First-principles data

1. MoS6W, two-dimensional crystal: DFT-PBEsol (remark: doubtful) electron work function 5.39 eV
2. CdMgO6Zn4 (P2/m): DFT-PBE electron effective mass m* 0.19 m0
3. O5TaV (Cmmm): DFT (r2SCAN) formation enthalpy -2.52 eV/atom
4. Hf2O8SiSn (I-4m2): LAK electron effective mass m* 0.58 m0
5. W2Mo2S7Se (Pm), -3% uniaxial strain along [010]: PBE+D3(BJ) (remark: doubtful) electron effective mass m* 0.55 m0
6. cubic perovskite BaO3Sn: SCAN V/N 14.1 Å3/atom; vs measured: volume = 13.87 Å³/atom (diffraction)
7. Bi2SiZn (P4/mmm): MACE-MPA-0 (machine-learned potential) (remark: without LO-TO splitting) highest-frequency Γ mode without LO–TO splitting 98 cm⁻¹
8. CuO (P63/mmc), +3% biaxial strain in the (0001) plane, other dimensions held: PBE+D3(BJ) (remark: doubtful) N(E) within ~0.4 eV of E_F 1.061 states/eV per atom
9. HfSiC2 (R3m): PET-MAD-S 1.6 (machine-learned potential) C44 31.80 GPa, Poisson's ratio from the Hill-averaged bulk and shear moduli 0.325, polycrystalline longitudinal sound velocity 5.748 km s⁻¹, S-wave velocity of the polycrystalline material 2.928 km s⁻¹, Debye characteristic temperature from elastic data 414.4 K
10. hexagonal Br3La, -1.2% biaxial strain in the (0001) plane: DFT-PBEsol lattice constant a 7.826 Å, c-axis length 4.503 Å, theoretical density 5.265 g cm⁻³, average nearest-neighbor distance 3.072 Å, min. Br–1NN distance 3.072 Å, longest Br bond length in the first coordination shell 3.098 Å; vs measured: unstrained Br3La (P63/m): a = 7.965, c = 4.512 Å, density = 5.1 g/cm³
11. Cr2O6SbY (C2/c): PBE+U V/N 12.7 Å3/atom
12. rock salt NTi: DFT-PBEsol (remark: without LO-TO splitting) highest-frequency Γ mode without LO–TO splitting 536 cm⁻¹
13. In3N4Y (Cmmm): DFT-PBE V/N 13.5 Å3/atom
14. Cd3SeTe2 (I-4m2), -2.4% uniaxial strain along [100]: PET-OMAD-S (machine-learned potential) V/N 31.9 Å3/atom
15. GeSiN2O (Cm), -1% biaxial strain in the (001) plane: DFT-PBEsol V/N 12.6 Å3/atom
16. N2VW (P63/mmc), +3.6% uniaxial strain along [11-20]: MACE-MPA-0 (machine-learned potential) V/N 9.5 Å3/atom
17. LuYO3 (P3m1): DFT-PBE electron effective mass m* 0.80 m0
18. monoclinic GaAlO3 (C2/m), -3% biaxial strain in the (001) plane, other dimensions held: PET-OMat-S (machine-learned potential) energy relative to the unstrained structure 25.48 meV/atom, average in-plane stress (tensile positive) -13.92 GPa
19. sinoite (N2OSi2): PET-OMat-S (machine-learned potential) V/N 12.2 Å3/atom; vs measured: volume = 11.70 Å³/atom (diffraction)
20. Sn3AlN (Pm-3m): PET-OMat-S (machine-learned potential) C11 55.05 GPa, C12 58.21 GPa, C44 0.50 GPa
21. Ag2CuSn (Fm-3m): MACE-MPA-0 (machine-learned potential) (remark: without LO-TO splitting) highest-frequency Γ mode without LO–TO splitting 139 cm⁻¹
22. Ta3VSe10 (Amm2): WC V/N 31.9 Å3/atom
23. SiSn (P63/mmc): LAK N(E) within ~0.2 eV of E_F 0.483 states/eV per atom, average band velocity magnitude at E_F 9.863 10⁵ m/s
24. Mo3SeTe7W (P3m1), -3% uniaxial strain along [11-20]: rev-vdW-DF2 uniaxial normal stress (compression negative) -4.296 GPa